DFT results

crystal  symmetry  theory  remark  result  observed
ordered Mg0.5Cd0.5O  R3m  rVV10  doubtful  hole mass (harmonic mean over directions) 0.535 m_e  -
Be2Si2P3As  C2  TASK  -  hole mass (harmonic mean over directions) 0.277 m_e  -
GaB2N2P  I-4m2  DFT-LDA  -  hole mass (harmonic mean over directions) 0.342 m_e  -
Ga4TeS3Se2  Cm  GGA-PBEsol  -  hole mass (harmonic mean over directions) 0.474 m_e; shear modulus (Hill average) 16.39 GPa; Young's modulus (Hill average) 40.83 GPa; highest zone-centre vibration of the computed cell 364.4 cm⁻¹; Poisson's ratio (Hill average) 0.245; longitudinal speed of sound in a polycrystal 3.424 km/s  -
BaAu2SiSe4  I222  r2SCAN meta-GGA  -  hole mass (harmonic mean over directions) 0.466 m_e  -
Ca2SeH2  I4/mmm  DFT-LDA  -  hole mass (harmonic mean over directions) 0.680 m_e; shear modulus (Hill average) 34.67 GPa; Young's modulus (Hill average) 86.45 GPa; elastic constant C11 141.4 GPa; elastic constant C12 14.11 GPa  -
MgCd5S4Te2  P1  r2SCAN meta-GGA  doubtful  hole mass (harmonic mean over directions) 0.622 m_e  -
La2ScInO6  R-3  MS-PBEl  doubtful  hole mass (harmonic mean over directions) 1.218 m_e  -
MgZn4S4Te  R3m  r2SCAN meta-GGA  -  hole mass (harmonic mean over directions) 0.330 m_e  -
ordered MgSe0.5Te0.5  R-3m  WC  -  hole mass (harmonic mean over directions) 0.298 m_e  -
H2Ba2SOI2  Cm  rVV10  doubtful  hole mass (harmonic mean over directions) 2.975 m_e  -
YSc2Cu3O6  C2/m  HLE17  doubtful  hole mass (harmonic mean over directions) 5.382 m_e  -
NaAlTe2  P-4m2  PBEsol+D3(BJ)  doubtful  hole mass (harmonic mean over directions) 0.764 m_e  -
LaScInN3  Imm2  r2SCAN meta-GGA  -  hole mass (harmonic mean over directions) 0.653 m_e  -
ZnP2  Pna2_1  r2SCAN meta-GGA  doubtful  hole mass (harmonic mean over directions) 0.411 m_e  ZnP2 (P21/c): hole mass = 4.27 m_e (along a, exciton reflectivity and transmission spectra)
Cd2HgS2Se  Imm2  mBJ  -  hole mass (harmonic mean over directions) 0.429 m_e  -
VMnAl2  F-43m  DFT-LDA  doubtful: the gap is so narrow that the bands may be inverted  hole mass (harmonic mean over directions) 0.520 m_e  -
Ca2SnGeSe4  P2/m  AK13  -  hole mass (harmonic mean over directions) 0.369 m_e  -
NaAgGa2S4  I-4  r2SCAN+rVV10  -  hole mass (harmonic mean over directions) 1.728 m_e  -
CsRbNa2Se2  P4mm  r2SCAN meta-GGA  -  hole mass (harmonic mean over directions) 1.190 m_e  -
MgGaBi  F-43m  WC  doubtful: the gap is so narrow that the bands may be inverted  hole mass (harmonic mean over directions) 0.084 m_e  -
K2ScSbTe2S2  P2/m  GGA-PBEsol  -  hole mass (harmonic mean over directions) 0.377 m_e; shear modulus (Hill average) 21.81 GPa; Young's modulus (Hill average) 54.28 GPa; highest zone-centre vibration of the computed cell 251.8 cm⁻¹; Poisson's ratio (Hill average) 0.244; longitudinal speed of sound in a polycrystal 3.993 km/s  -
Ra2Mg4Se5S  C2  GGA-PBEsol  -  hole mass (harmonic mean over directions) 0.365 m_e; shear modulus (Hill average) 26.58 GPa; Young's modulus (Hill average) 67.55 GPa; highest zone-centre vibration of the computed cell 292.9 cm⁻¹; energy of mixing from RaMg2S3 and RaMg2Se3 in the Immm structure 1.383 meV/atom; Poisson's ratio (Hill average) 0.271  -
CsRbLi2Se2  P4mm  GGA-PBEsol  -  hole mass (harmonic mean over directions) 0.874 m_e; shear modulus (Hill average) 12.78 GPa; Young's modulus (Hill average) 31.90 GPa; elastic constant C11 43.49 GPa; elastic constant C12 10.10 GPa  -
In4Al2AsPSb4  C2  r2SCAN meta-GGA  -  hole mass (harmonic mean over directions) 0.095 m_e; highest zone-centre vibration of the computed cell 341.0 cm⁻¹; energy of mixing from In2AlPSb2 and In2AlAsSb2 in the Imm2 structure -0.614 meV/atom  -
Hf3SeS5  R3  r2SCAN+D3(BJ)  -  hole mass (harmonic mean over directions) 0.755 m_e  -
InAl4BP6  P3m1  GGA-PBEsol  -  hole mass (harmonic mean over directions) 0.285 m_e; shear modulus (Hill average) 42.04 GPa; Young's modulus (Hill average) 108.7 GPa; elastic constant C11 139.6 GPa; elastic constant C12 62.27 GPa  -
Ba3La4O9  R-3  SCAN+rVV10  -  hole mass (harmonic mean over directions) 1.941 m_e  -
LaAlGa2O6  R-3  TM  -  hole mass (harmonic mean over directions) 1.622 m_e  -
NaAuS2  C2/m  TM  -  hole mass (harmonic mean over directions) 0.524 m_e  -
Ca2SiGeO6  Fm-3m  AM05  -  hole mass (harmonic mean over directions) 0.888 m_e; shear modulus (Hill average) 140.7 GPa; Young's modulus (Hill average) 345.5 GPa; highest zone-centre vibration of the computed cell 905.5 cm⁻¹; Poisson's ratio (Hill average) 0.228; longitudinal speed of sound in a polycrystal 9.254 km/s  -
Na3TiF7  R3m  LDA+U  doubtful  hole mass (harmonic mean over directions) 3.836 m_e  -